DFT results

[MACE-MPA-0+D3(BJ) (machine-learned potential)] In4TeSe2S (P3m1), neutral In vacancy (site 2 of 4), 32-atom cell, from the pure elements: formation energy = 2.74 eV
[PET-OMat-S+D3(BJ) (machine-learned potential)] PbCdTe₂ (R3m, rhombohedral): volume per atom = 37.6 Å³/atom
[DFT-PBEsol] (110)-oriented zinc-blende MgSe surface, 10.5 Å thick film: electron affinity (EA) = 3.54 eV
[DFT (r2SCAN)] ordered Ge₀.₂₅Si₀.₇₅O₂ (Cmmm, orthorhombic) (remark: doubtful: it includes the strain energy of another functional's geometry): formation energy per atom = -2.63 eV/atom
[DFT (LDA)] Cd₉ZnHg₂S₁₂ (Cm, monoclinic): electron effective mass = 0.08 mₑ
[DFT (r2SCAN)] R-Nb2O5 (C2/m), (110) surface, 11.0 Å film: ionization potential (IP) = 6.97 eV [expt.: Nb2O5 (phase not stated): ionisation energy 7.79 eV]
[DFT-PBE] (010)-oriented FeCoNi surface (Imm2, orthorhombic), 3.5 Å thick film: density of states within about 0.2 eV of the Fermi energy = 1.523 states/eV per atom, spin polarisation near the Fermi level = -78.29 %, largest single-site spin moment (m_max) = 2.795 μB
[DFT (LDA)] ordered Hg₀.₅Zn₀.₅S₀.₇₅Se₀.₂₅ (P3m1, trigonal), neutral Zn-on-Hg antisite (next to 1 S and 3 Se), relative to the pure elements, supercell of 32 atoms (remark: doubtful: it includes the strain energy of another functional's geometry): formation energy = -0.93 eV
[DFT-PBE] ordered Sc₀.₇₅Al₀.₂₅N (P4̄3m, cubic): average high-frequency dielectric constant = 6.319, long-wavelength index of refraction (isotropic average) = 2.514, birefringence (ne − no) = 0.000
[DFT (LDA)] (100)-oriented β-GaAlO₃ surface, 17.3 Å thick film: average nearest-neighbor distance ⟨dNN⟩ = 1.830 angstrom, slab thickness d between the centres of the outermost atoms = 15.53 angstrom, separation of the closest pair of atoms = 1.798 angstrom
[DFT-PBE] Nb₆PtAu (Pm3̄, cubic): density of states within about 0.4 eV of the Fermi energy = 1.095 states/eV per atom, G_VRH = 80.00 GPa, E_VRH = 211.2 GPa, excess enthalpy over a mechanical mixture of Pm3̄n Nb₃Au and Pm3̄n Nb₃Pt = -3.049 meV per atom, ν (Hill average) = 0.320, longitudinal sound velocity vl (polycrystalline) = 5.204 km s⁻¹
[DFT (LDA)] graphite (C) (P63/mmc), neutral C interstitial, 36-atom cell, from the pure elements (remark: doubtful: it includes the strain energy of another functional's geometry): formation energy = 7.19 eV
[rev-vdW-DF2] NbWSe₂Te₂ (P6̄m2, hexagonal), neutral W vacancy, 24-atom supercell: mean outward relaxation of the nearest neighbours around the defect = -0.083 angstrom, largest displacement of a host atom = 0.123 angstrom
[HSE06@PBE] ordered In₀.₅Ga₀.₅S (P6₃mc, hexagonal), freestanding sheet, N = 2 layers (remark: doubtful): ionization potential (IP) = 6.20 eV
[HSE06@PBE] (110)-oriented ZrSSe surface (Imma, orthorhombic), 8.0 Å thick film: ionization potential (IP) = 6.12 eV
[DFT-PBEsol] NiAs₂ (P1̄, triclinic), neutral Li interstitial, supercell size: 30 atoms, chemical potential limit: Ni-rich: formation energy = -0.34 eV
[DFT-PBE] HfZrTiGeO₈ (I4̄, tetragonal): electron effective mass = 2.39 mₑ
[HSE06@PBE] Cd2ZnSTe2 (Imm2): calculated band gap = 1.46 eV
[DFT-PBE] MgZrO₃ (R3̄, rhombohedral): static dielectric constant κ = 16.6
[hybrid DFT (HSE06)] Sc2GaAlS6 (R3): calculated largest gap near EF = 2.527 eV, calculated occupied-unoccupied gap = 2.527 eV
[DFT-PBE] ordered In₀.₂₅Ga₀.₇₅Sb (Amm2, orthorhombic): bulk modulus K = 43 GPa
[DFT (LDA)] In₃PAs₂ (C2, monoclinic): lattice constant a = 13.29 angstrom, b lattice parameter = 5.942 angstrom, cell length c = 8.421 angstrom, calculated density = 5.527 g/cm³, average nearest-neighbor distance ⟨dNN⟩ = 2.555 angstrom, conventional-cell β = 108.4 °
[PBE+D3(BJ)] In₂AlSb₃ (I4̄m2, tetragonal) (remark: doubtful: it includes the strain energy of another functional's geometry): formation energy per atom = -0.05 eV/atom
[DFT-PBE] ordered Al₁.₅In₀.₅GaTe₂S₂ (Pm, monoclinic): density of states within about 0.4 eV of the Fermi energy = 0.169 states/eV per atom
[PBE0] (110)-oriented tetragonal MgF₂ surface, 16.4 Å thick film: calculated smallest direct gap = 8.960 eV [expt.: bulk MgF2 (P42/mnm): band gap 12.4 eV (reflectance)]
[PET-OMat-S (machine-learned potential)] (001)-oriented Cu₂As surface (P4/nmm, tetragonal), 5.9 Å thick film: γ_surf = 0.63 J/m^2
[DFT (r2SCAN)] HfZr3O8 (Pmm2), Ti substituting for Zr (site 2 of 2), 1 in 6: lattice constant a = 3.519 angstrom, b lattice parameter = 7.274 angstrom, cell length c = 5.220 angstrom, doped-site bond distance d_avg, averaged over the 4 nearest neighbours = 1.885 angstrom, volumetric strain based on volume per atom = -0.696 %
[HSE03] SnSe₂, freestanding sheet: ionization potential (IP) = 6.48 eV
[PET-OMAD-S (machine-learned potential)] PtPdGeSi (Pmc2₁, orthorhombic): bulk modulus K = 158 GPa
[DFT (r2SCAN)] HfTa2Si6 (C222), (001) surface, 13.3 Å film: average nearest-neighbor distance ⟨dNN⟩ = 2.577 angstrom, slab thickness d between the centres of the outermost atoms = 11.23 angstrom, separation of the closest pair of atoms = 2.550 angstrom
[PBE0] TiSiO₄ (Cmmm, orthorhombic), substitutional Nb impurity at the Ti site, 1 in every 4 substituted (remark: doubtful): total magnetic moment per cell = 0.000 μB, largest single-site spin moment (m_max) = 0.000 μB
[RPBE] Mo2S3Se, sheet: calculated band gap = 1.71 eV